With LDA, we obtain for MnZnTe₂ (Cm, No. 8) a maximum local spin moment of 4.482 μ_B. Calculations on Hg₂AsBr (P3m1, No. 156) with PET-OMat-S (machine-learned potential) yield a C11 of 41.95 GPa, a C12 of 37.11 GPa, a C13 of 8.83 GPa, a C33 of 28.37 GPa and a C44 of 1.64 GPa. Calculations on TiAlO₃ (R3c, No. 161) with PET-OMat-S (machine-learned potential) (remark: without LO-TO splitting) yield a highest Γ-point phonon frequency of 642 cm^-1. Calculations on HP3-SiS₂ (+1.5% isotropic strain within the (001) plane) with LDA yield a low-frequency dielectric constant of 8.1. With PW91, we obtain for RhPt (P4/mmm, No. 123) (+0.8% isotropic strain within the (110) plane) an electronic density of states near the Fermi level (within about 0.2 eV) of 1.748 states/eV per atom. With MACE-MPA-0 (machine-learned potential), we obtain for Mg₂FeH₆ (Fm-3m, No. 225) an enthalpy of formation of -0.37 eV per atom. Measurements on it find a formation enthalpy of -247.2 kJ/mol, or -0.2847 eV/atom. Calculations on AgMn2BiO4 (P4/nmm) with r2SCAN yield a maximum local spin moment of 4.370 μ_B. With PBEsol, we obtain for LaY₃Si₆N₈O₆ (Cm, No. 8) a density ρ of 4.524 g/cm3, a mean nearest-neighbor separation of 1.801 angstrom, a lattice constant a of 10.84 angstrom, a b-axis length of 10.74 angstrom, a unit-cell edge length c of 4.931 angstrom and a conventional unit-cell parameter β of 90.47 deg. With PET-OMat-S (machine-learned potential), we obtain for fcc Nb (remark: doubtful: the cell is unstable against strain in DFT) a C11 of 0.50 GPa, a C12 of 223.7 GPa and a C44 of -42.26 GPa. Calculations on a sheet of ordered InTe₀.₅Se₀.₅ (+1% equibiaxial in-plane strain) with PBEsol yield a directional harmonic mean hole mass ⟨1/m_h*⟩⁻¹ of 0.768 m_0, a strain energy of 1.097 meV atom⁻¹ and an average in-plane stress σ_2D (+ tensile, − compressive) of 0.315 N/m. Calculations on HgSO₄ (F-43m, No. 216) (pressure: 6 GPa) with TPSS yield a calculated energy gap of 2.47 eV. Measurements on HgSO4 (Pmn21) at ambient pressure find a band gap of 4.13 eV (298 K, UV-Vis-NIR transmittance). Calculations on DyPdBi (F-43m, No. 216) with PBEsol (remark: not the ground state) yield an electronic density of states near the Fermi level (within about 0.2 eV) of 2.900 states/eV per atom, a Fermi velocity averaged over the Fermi surface of 0.547 10⁵ m/s, a degree of spin polarisation around E_F of -92.05 % and a maximum local spin moment of 4.697 μ_B. Calculations on a sheet of Cd3ZnF8 with LDA yield an IP of 8.76 eV. Calculations on Pb3S2Se (P-3m1) with PET-OMAD-S (machine-learned potential) yield a softest optical mode frequency at q = 0 (negative if unstable) of 42.55 cm^-1. With PBEsol, we obtain for PdPt₃Ni₄Si₈ (Pm, No. 6) (pressure: 20 GPa) an electronic density of states near the Fermi level (within about 0.4 eV) of 0.254 states/eV per atom. Calculations on WMoSSe₃ (P3m1, No. 156) with PET-OMAD-S (machine-learned potential) (remark: doubtful: it includes the strain energy of another functional's geometry) yield an enthalpy of formation of -0.71 eV per atom. With PBEsol, we obtain for CoFe (R-3m, No. 166) a lattice constant a of 2.489 angstrom, a unit-cell edge length c of 12.08 angstrom, a density ρ of 8.820 g/cm3, a mean nearest-neighbor separation of 2.474 angstrom, a shortest bond length from Co to its first coordination sphere of 2.474 angstrom and a d_max from Co to its first coordination shell of 2.489 angstrom. Measurements on CoFe (phase not stated) find a density of 8031 kg/m³. Calculations on ordered Sn₀.₅Ge₂.₅N₄ (I-4, No. 82) with PET-MAD-S 1.6 (machine-learned potential) yield an enthalpy of formation of -0.04 eV per atom. Calculations on TaGa₂ (P6/mmm, No. 191) with PBEsol yield an electronic density of states near the Fermi level (within about 0.2 eV) of 0.529 states/eV per atom and a Fermi velocity averaged over the Fermi surface of 4.462 10⁵ m/s. Calculations on ordered NbAs₀.₂₅P₀.₇₅ (C2, No. 5) with vdW-DF-cx yield an electronic density of states near the Fermi level (within about 0.2 eV) of 0.130 states/eV per atom. Calculations on Ge₂BiAlS₅ (P3m1, No. 156) with rev-vdW-DF2 yield a cell volume per atom of 21.0 Å3/atom. Calculations on wolframite-type ScNbO₄ (P2/c, No. 13) (+2% isotropic strain within the (001) plane) with PBEsol yield a calculated minimum direct energy gap of 3.542 eV. When unstrained ScNbO4 (monoclinic wolframite-type, P2/c) is measured, the band gap is 4.8 eV (powder, UV-vis diffuse reflectance). Calculations on Pb₂HfTiO₆ (R3m, No. 160) (+1.5% isotropic strain within the (11-20) plane) with r²SCANh yield a calculated minimum direct energy gap of 4.026 eV. Calculations on B2 LiAg with PBE+D3(BJ) yield an electronic density of states near the Fermi level (within about 0.2 eV) of 0.302 states/eV per atom, a Fermi velocity averaged over the Fermi surface of 9.937 10⁵ m/s, a G_Hill of 18.10 GPa, an E_Hill of 48.97 GPa, a C11 of 62.87 GPa and a C12 of 51.83 GPa.